Simulation summary

- Y3PdAl5 in P31m, neutral Al vacancy (6-fold site), 27-atom cell, from the pure elements: TPSS (remark: doubtful: it includes the strain energy of another functional's geometry) defect formation energy 2.6 eV
- Al5CoIr4 in P4/mmm, copper substitutional on cobalt (CuCo), 1 in 4: r²SCAN+rVV10 (remark: doubtful: it includes the strain energy of another functional's geometry) substitution energy 0.8 eV
- S10Ti4Zr in P-3m1: rVV10 (remark: doubtful: the average over energy may be far from the value at the Fermi level itself, and can even change the other way) average DOS within approximately ±0.4 eV of the Fermi level 0.248 states/eV per atom
- AgCuGa in P-6m2, neutral silver-on-copper antisite defect (AgCu), 36-atom cell: r²SCAN+D3(BJ) (remark: doubtful) average DOS within approximately ±0.4 eV of the Fermi level 0.270 states/eV per atom
- MgNi2Ta in P4/mmm: r²SCAN+rVV10 formation energy per atom -0.2 eV/atom
- LuO4Ta in C2/m, (110) surface plane, 11.3 Å film: MS1 ionisation energy 6.6 eV
- FeNi4Pt3 in Immm, (010) surface plane, 3.7 Å film: EAM (force field) surface formation energy 2.5 J m-2
- As6Ga5In3P2 in P1, silicon substitutional on indium (SiIn) (site 3 of 3), 1 in 6: DFT (r2SCAN) (remark: doubtful) substitution energy 1.2 eV
- IrPdGe2 in Pmn21: DFT (LDA) theoretical band gap E_g 0.0 eV
- Pd2Rh5Ru in I4/mmm, neutral palladium monovacancy (VPd), 32-atom cell: DFT (PBEsol) average DOS within approximately ±0.4 eV of the Fermi level 1.296 states/eV per atom
- Br6CsGeSb in P312, (11-20) surface plane, 7.2 Å film: HSEsol theoretical direct gap E_g,dir 3.541 eV
- post-perovskite GeMgO3 in Cmcm, (110) surface plane, 5.4 Å film: HISS+SOC theoretical band gap E_g 4.9 eV; vs experiment: bulk GeMgO3 (Pbca): optical gap = 5.68 eV (polycrystal, 295 K, diffuse reflectance)